spinel MnV₂O₄; SevenNet-l3i5 (machine-learned potential) (remark: not the ground state); V/N: 11.8 Å^3/atom; vs experiment: volume = 11.04 Å³/atom (diffraction)
Ta2WRu (P4/mmm), -3% uniaxial strain along [110]; PET-OMat-S (machine-learned potential) (remark: without LO-TO splitting); top zone-centre optical mode: 203 cm^-1
Ru2Rh (Cmcm), -1% biaxial strain in the (100) plane; WC; D(E) averaged from about 0.2 eV below to about 0.2 eV above E_F: 0.829 states/eV per atom
tetragonal ZnV₂O₄, under uniaxial strain of +2.4% in the [110] direction; DFT (LDA); magnetic moment per atom: 0.00 μ_B/atom
CsLuF₄ (R3̄m, no. 166); PET-MAD-S 1.6 (machine-learned potential); V/N: 17.7 Å^3/atom
VSn2 (Fddd); DFT-PBE; a-axis lattice constant: 5.522 angstrom; unit-cell parameter b: 9.501 angstrom; c lattice constant: 18.77 angstrom; crystallographic density D_x: 7.779 g/cm^3; avg. NN distance r_NN: 2.797 angstrom; vs experiment: a = 5.485, b = 9.488, c = 18.667 Å (diffraction, on the paper's own axes)
ordered Mg₀.₂₅Hg₀.₇₅Se₀.₂₅Te₀.₇₅ (P4/mmm, no. 123); PET-OMat-S (machine-learned potential); V/N: 27.5 Å^3/atom
TiRuV₄W₂O₂₀ (Pm, no. 6), under uniaxial strain of -1.2% in the [001] direction; DFT-PBE; longest O–X distance (X = first-shell neighbor): 1.991 angstrom; average strain perpendicular to the loading direction: 0.272 %
NiRhCo₂ (P3m1, no. 156), fixed RuRhCo₂ cell; vdW-DF-cx; D(E) averaged from about 0.2 eV below to about 0.2 eV above E_F: 1.169 states/eV per atom; mean Fermi velocity ⟨v_F⟩: 2.753 10⁵ m/s; DOS spin polarization near E_F: -41.80 %; maximum site-projected spin moment: 1.733 μ_B
Hf₅ZrN₆ (P4/mmm, no. 123); MACE-MPA-0 (machine-learned potential); formation energy from the elements: -1.80 eV per atom
rhombohedral MoS₂, pressurized to 2 GPa; PET-MAD-S 1.6+D3(BJ) (machine-learned potential); lowest optical phonon frequency at Γ (imaginary shown as negative): 266.9 cm^-1
1T-HfS₂ (P3̄m1, no. 164); DFT (LDA); V/N: 20.7 Å^3/atom
greenockite (CdS), ε_biax = -1.6% in the (0001) plane; GW (G0W0 from PBE); calculated E_g^dir: 1.792 eV; vs experiment: unstrained CdS (wurtzite, P63mc): band gap = 2.42 eV (at Γ)
MgHgSe2 (Pm), -0.5% biaxial strain in the (001) plane; DFT-PBEsol; longest Mg–X distance (X = first-shell neighbor): 2.573 angstrom; lattice strain Δd/d_0 of the (001) planes: 0.510 %
TaNbGa6 (P4/mmm); DFT-PBEsol; elastic modulus C33: 280.3 GPa; elastic modulus C44: 85.16 GPa; isotropic Poisson ratio (VRH): 0.228; aggregate compressional wave velocity V_P: 5.405 km/s; polycrystalline transverse sound velocity: 3.208 km/s; Debye temperature from elastic constants: 423.8 K
hcp Ru, pressurized to 8 GPa; rSCAN; D(E) averaged from about 0.2 eV below to about 0.2 eV above E_F: 0.763 states/eV per atom